{"compound": "Cs2ScTlCl6", "space_group": "Fm-3m", "system": "-0.8% biaxial strain in the (001) plane", "method": "MACE-MPA-0 (machine-learned potential)", "volume [Å³/atom]": 34.9}
{"compound": "monoclinic intermetallic MnFeNi", "space_group": "No. 8", "system": "-1.5% [010] uniaxial strain", "method": "SevenNet-0 (machine-learned potential)", "volume [Å³/atom]": 10.6}
{"compound": "trigonal CdMgSSe", "space_group": "No. 156", "system": "biaxial ε∥ = +1.5%, (0001) plane", "method": "PET-MAD-S 1.6 (machine-learned potential)", "volume [Å³/atom]": 26.2}
{"compound": "Heusler LiAg2Sn", "space_group": "Fm-3m", "method": "PBEsol", "volume [Å³/atom]": 17.6, "lab value": "volume 17.90 Å³/atom (293 K, diffraction)"}
{"compound": "orthorhombic W2S3Te", "space_group": "No. 26", "method": "PET-OMat-S+D3(BJ) (machine-learned potential)", "volume [Å³/atom]": 19.5}
{"compound": "In4AlP2Sb3", "space_group": "R3m", "method": "MACE-MPA-0 (machine-learned potential)", "volume [Å³/atom]": 30.6}
{"compound": "wurtzite beryllia", "system": "biaxial ε∥ = +0.8%, (10-10) plane", "method": "revPBE+D3(BJ)", "volume [Å³/atom]": 6.9, "lab value": "unstrained BeO (P63mc): volume 6.90 Å³/atom (diffraction)"}
{"compound": "trigonal intermetallic NiAgIn3", "space_group": "No. 156", "system": "biaxial ε∥ = +0.5%, (10-10) plane", "method": "PET-MAD-S 1.6 (machine-learned potential)", "volume [Å³/atom]": 19.9}
{"compound": "PbGe7", "space_group": "P3m1", "method": "GFN1-xTB (tight binding)", "volume [Å³/atom]": 26.2}
{"compound": "FePtNi6", "space_group": "P4/mmm", "system": "-1% biaxial strain in the (110) plane", "method": "EAM (force field)", "volume [Å³/atom]": 11.1}
{"compound": "Al8P3As2Sb3", "space_group": "P3m1", "method": "PET-MAD-S 1.6 (machine-learned potential)", "volume [Å³/atom]": 24.3}
{"compound": "Ge2N2O", "space_group": "Imm2", "method": "PET-MAD-S 1.6 (machine-learned potential)", "volume [Å³/atom]": 13.8, "lab value": "Ge2N2O (Cmc21): volume 13.68 Å³/atom (diffraction)"}